Calculations on half-Heusler LuNiSb (F-43m) with PBE yield a Poisson's ratio (Voigt–Reuss–Hill average) of 0.239, a longitudinal sound velocity v_l (polycrystalline) of 4.311 km/s, a transverse wave speed c_T in a polycrystalline solid of 2.523 km/s and a Debye temperature Θ_D from the average sound velocity of 303.0 K. In the lab, LuNiSb (F-43m) shows a longitudinal speed of sound of 4.5 km/s (polycrystal, 295 K, ultrasonic pulse measurement) and a transverse speed of sound of 2.585 km/s (polycrystal, 295 K, ultrasonic pulse measurement).

Calculations on AuCu3-type Pd3Mg with PBEsol yield a Poisson's ratio (Voigt–Reuss–Hill average) of 0.357, a longitudinal sound velocity v_l (polycrystalline) of 4.752 km/s, a transverse wave speed c_T in a polycrystalline solid of 2.241 km/s and a Debye temperature Θ_D from the average sound velocity of 305.2 K.

With r²SCAN+rVV10, we obtain for InLa3O (Pm-3m) (constrained to the Pr3InO lattice) a Poisson's ratio (Voigt–Reuss–Hill average) of 0.271, a longitudinal sound velocity v_l (polycrystalline) of 4.488 km/s, a transverse wave speed c_T in a polycrystalline solid of 2.515 km/s and a Debye temperature Θ_D from the average sound velocity of 285.3 K.

Calculations on H4NBr (P-43m) with revPBE yield a Poisson's ratio (Voigt–Reuss–Hill average) of 0.280, a longitudinal sound velocity v_l (polycrystalline) of 3.405 km/s, a transverse wave speed c_T in a polycrystalline solid of 1.881 km/s and a Debye temperature Θ_D from the average sound velocity of 274.1 K. When H4NBr (CsCl type, Pm-3m) is measured, the Debye temperature is 164 K (298 K, diffraction, X-ray Debye-Waller factors).

Calculations on ordered Ba0.5Sr0.5TiO3 (Fm-3m) with LDA yield a Poisson's ratio (Voigt–Reuss–Hill average) of 0.238, a longitudinal sound velocity v_l (polycrystalline) of 7.934 km/s, a transverse wave speed c_T in a polycrystalline solid of 4.649 km/s and a Debye temperature Θ_D from the average sound velocity of 671.3 K.

With AM05, we obtain for zinc blende boron monophosphide a Poisson's ratio (Voigt–Reuss–Hill average) of 0.131, a H_V (empirical estimate) of 24.66 GPa, a longitudinal sound velocity v_l (polycrystalline) of 11.33 km/s, a transverse wave speed c_T in a polycrystalline solid of 7.380 km/s and a Debye temperature Θ_D from the average sound velocity of 1065 K. Experimentally, it has a Poisson's ratio of 0.19, a microindentation hardness of 37 GPa (sphalerite, low-temperature form) and a Debye temperature of 985 K.

Calculations on CuMg3O4 (Pm-3m) with PBEsol yield a Poisson's ratio (Voigt–Reuss–Hill average) of 0.240, a longitudinal sound velocity v_l (polycrystalline) of 8.394 km/s, a transverse wave speed c_T in a polycrystalline solid of 4.912 km/s and a Debye temperature Θ_D from the average sound velocity of 772.5 K.

Calculations on cubic Na3PSe4 (I-43m) with r2SCAN yield a Poisson's ratio (Voigt–Reuss–Hill average) of 0.375, a longitudinal sound velocity v_l (polycrystalline) of 3.002 km/s, a transverse wave speed c_T in a polycrystalline solid of 1.344 km/s and a Debye temperature Θ_D from the average sound velocity of 155.6 K.

Calculations on WBaO3 (Pm-3m) with LDA yield a Poisson's ratio (Voigt–Reuss–Hill average) of 0.288, a longitudinal sound velocity v_l (polycrystalline) of 6.283 km/s, a transverse wave speed c_T in a polycrystalline solid of 3.430 km/s and a Debye temperature Θ_D from the average sound velocity of 487.1 K.

Calculations on A15 trimolybdenum silicide with PBEsol yield a Poisson's ratio (Voigt–Reuss–Hill average) of 0.278, a longitudinal sound velocity v_l (polycrystalline) of 7.055 km/s, a transverse wave speed c_T in a polycrystalline solid of 3.910 km/s and a Debye temperature Θ_D from the average sound velocity of 533.4 K. When it is measured, the Debye temperature is 560 K (polycrystal, calorimetric, low-temperature specific heat).

Calculations on rock salt yttrium monoarsenide (Fm-3m) with PBE yield a Poisson's ratio (Voigt–Reuss–Hill average) of 0.222, a longitudinal sound velocity v_l (polycrystalline) of 5.160 km/s, a transverse wave speed c_T in a polycrystalline solid of 3.085 km/s and a Debye temperature Θ_D from the average sound velocity of 348.4 K.

Calculations on SnAuGd (F-43m) (constrained to the ScAuSn lattice) with PBEsol yield a Poisson's ratio (Voigt–Reuss–Hill average) of 0.339, a longitudinal sound velocity v_l (polycrystalline) of 4.343 km/s, a transverse wave speed c_T in a polycrystalline solid of 2.146 km/s and a Debye temperature Θ_D from the average sound velocity of 255.8 K.

With r2SCAN, we obtain for cubic perovskite BaNbO3 (Pm-3m) (remark: doubtful: two programs disagree under PBEsol) a Poisson's ratio (Voigt–Reuss–Hill average) of 0.276 and a longitudinal sound velocity v_l (polycrystalline) of 6.855 km/s.

Calculations on cubic PbZrO3 (Pm-3m) with PBEsol yield a Poisson's ratio (Voigt–Reuss–Hill average) of 0.291, a longitudinal sound velocity v_l (polycrystalline) of 5.880 km/s, a transverse wave speed c_T in a polycrystalline solid of 3.190 km/s and a Debye temperature Θ_D from the average sound velocity of 437.3 K.

With PBEsol, we obtain for rock salt lead monotelluride (Fm-3m) a Poisson's ratio (Voigt–Reuss–Hill average) of 0.247, a longitudinal sound velocity v_l (polycrystalline) of 3.131 km/s, a transverse wave speed c_T in a polycrystalline solid of 1.814 km/s and a Debye temperature Θ_D from the average sound velocity of 186.0 K. Experiment gives it a Poisson's ratio of 0.256 (isotropic average of measured elastic constants), a longitudinal speed of sound of 2900 m/s (NaCl type), a transverse speed of sound of 1610 m/s (300 K, ultrasonic pulse-echo) and a Debye temperature of 125 K (cubic, single crystal).

With AM05, we obtain for AuCu3-type In3Sc a Poisson's ratio (Voigt–Reuss–Hill average) of 0.308, a longitudinal sound velocity v_l (polycrystalline) of 3.735 km/s, a transverse wave speed c_T in a polycrystalline solid of 1.968 km/s and a Debye temperature Θ_D from the average sound velocity of 233.3 K.

Calculations on MoCaSr2O6 (Fm-3m) with LDA yield a Poisson's ratio (Voigt–Reuss–Hill average) of 0.322, a longitudinal sound velocity v_l (polycrystalline) of 6.612 km/s, a transverse wave speed c_T in a polycrystalline solid of 3.385 km/s and a Debye temperature Θ_D from the average sound velocity of 474.6 K.

Calculations on Cd2SnO4 (Fd-3m) with r2SCAN yield a Poisson's ratio (Voigt–Reuss–Hill average) of 0.373, a longitudinal sound velocity v_l (polycrystalline) of 5.376 km/s, a transverse wave speed c_T in a polycrystalline solid of 2.417 km/s and a Debye temperature Θ_D from the average sound velocity of 337.7 K.

With r2SCAN, we obtain for half-Heusler PdYSb (F-43m) a Poisson's ratio (Voigt–Reuss–Hill average) of 0.287, a longitudinal sound velocity v_l (polycrystalline) of 4.640 km/s, a transverse wave speed c_T in a polycrystalline solid of 2.536 km/s and a Debye temperature Θ_D from the average sound velocity of 293.1 K.

Calculations on CsCl-type GaNi with r2SCAN yield a Poisson's ratio (Voigt–Reuss–Hill average) of 0.369.

Calculations on half-Heusler BiNiY with PBE yield a Poisson's ratio (Voigt–Reuss–Hill average) of 0.249, a longitudinal sound velocity v_l (polycrystalline) of 4.103 km/s, a transverse wave speed c_T in a polycrystalline solid of 2.373 km/s and a Debye temperature Θ_D from the average sound velocity of 275.6 K.

Calculations on rock salt mercury(II) telluride (relaxed from the rocksalt structure) with PBEsol yield a Poisson's ratio (Voigt–Reuss–Hill average) of 0.352, a longitudinal sound velocity v_l (polycrystalline) of 2.921 km/s, a transverse wave speed c_T in a polycrystalline solid of 1.397 km/s and a Debye temperature Θ_D from the average sound velocity of 155.6 K. In the lab, HgTe (F-43m) shows a Poisson's ratio of 0.35 (290 K, Hill average from single-crystal stiffnesses), a longitudinal speed of sound of 2.76 km/s (298 K) and a Debye temperature of 141 K (from elastic constants, from ultrasonic elastic constants).

With PW91, we obtain for potassium trichlorocadmate (KCdCl3) (Pm-3m) a Poisson's ratio (Voigt–Reuss–Hill average) of 0.322, a longitudinal sound velocity v_l (polycrystalline) of 4.022 km/s, a transverse wave speed c_T in a polycrystalline solid of 2.063 km/s and a Debye temperature Θ_D from the average sound velocity of 223.9 K.

With PBE, we obtain for Cs2MoNaF6 (Fm-3m) a Poisson's ratio (Voigt–Reuss–Hill average) of 0.288, a longitudinal sound velocity v_l (polycrystalline) of 3.501 km/s, a transverse wave speed c_T in a polycrystalline solid of 1.911 km/s and a Debye temperature Θ_D from the average sound velocity of 241.2 K.

Calculations on galena (PbS) (Fm-3m) (started as R3m) with LDA yield a Poisson's ratio (Voigt–Reuss–Hill average) of 0.274, a longitudinal sound velocity v_l (polycrystalline) of 3.730 km/s, a transverse wave speed c_T in a polycrystalline solid of 2.083 km/s and a Debye temperature Θ_D from the average sound velocity of 236.2 K. As measured, PbS (Fm-3m) has a Poisson's ratio of 0.28 (galena, isotropic mean value for mineral), a longitudinal speed of sound of 3.649 km/s (295 K, Voigt-Reuss-Hill average of measured elastic constants), a transverse speed of sound of 1900 m/s (300 K, ultrasonic pulse-echo) and a Debye temperature of 227 K (200 K, calorimetric).

Calculations on cubic perovskite caesium lead bromide with PBE yield a Poisson's ratio (Voigt–Reuss–Hill average) of 0.313, a longitudinal sound velocity v_l (polycrystalline) of 2.570 km/s, a transverse wave speed c_T in a polycrystalline solid of 1.341 km/s and a Debye temperature Θ_D from the average sound velocity of 127.1 K.

With PBEsol, we obtain for Ag3Pt (Pm-3m) a Poisson's ratio (Voigt–Reuss–Hill average) of 0.370, a longitudinal sound velocity v_l (polycrystalline) of 3.970 km/s, a transverse wave speed c_T in a polycrystalline solid of 1.801 km/s and a Debye temperature Θ_D from the average sound velocity of 239.3 K.

Calculations on YNaRb2F6 (Fm-3m) (constrained to the Cs2NaYF6 lattice) with PBE yield a Poisson's ratio (Voigt–Reuss–Hill average) of 0.240, a longitudinal sound velocity v_l (polycrystalline) of 3.547 km/s, a transverse wave speed c_T in a polycrystalline solid of 2.075 km/s and a Debye temperature Θ_D from the average sound velocity of 255.0 K.

Calculations on rock salt caesium fluoride with PBE yield a Poisson's ratio (Voigt–Reuss–Hill average) of 0.300, a longitudinal sound velocity v_l (polycrystalline) of 2.790 km/s, a transverse wave speed c_T in a polycrystalline solid of 1.491 km/s and a Debye temperature Θ_D from the average sound velocity of 162.1 K. As measured, CsF (Fm-3m) has a Poisson's ratio of 0.318 (Voigt-Reuss-Hill average of Haussühl's measured elastic constants) and a Debye temperature of 245 K (from measurements near half the Debye temperature).

Calculations on Ti2LaKO6 (Fm-3m) (constrained to the KLaHf2O6 lattice) with PBE yield a Poisson's ratio (Voigt–Reuss–Hill average) of 0.200, a longitudinal sound velocity v_l (polycrystalline) of 6.304 km/s, a transverse wave speed c_T in a polycrystalline solid of 3.862 km/s and a Debye temperature Θ_D from the average sound velocity of 525.9 K.

With LDA, we obtain for zinc blende aluminum monophosphide (F-43m) a Poisson's ratio (Voigt–Reuss–Hill average) of 0.272, a H_V (empirical estimate) of 7.112 GPa, a longitudinal sound velocity v_l (polycrystalline) of 7.936 km/s, a transverse wave speed c_T in a polycrystalline solid of 4.444 km/s and a Debye temperature Θ_D from the average sound velocity of 541.0 K. Measurements on it find a microindentation hardness of 5.5 GPa and a Debye temperature of 687 K (300 K).

Calculations on Ga3La (Pm-3m) with PET-OMat-S (machine-learned potential) yield a Poisson's ratio (Voigt–Reuss–Hill average) of 0.295, a longitudinal sound velocity v_l (polycrystalline) of 3.898 km/s, a transverse wave speed c_T in a polycrystalline solid of 2.101 km/s and a Debye temperature Θ_D from the average sound velocity of 247.5 K.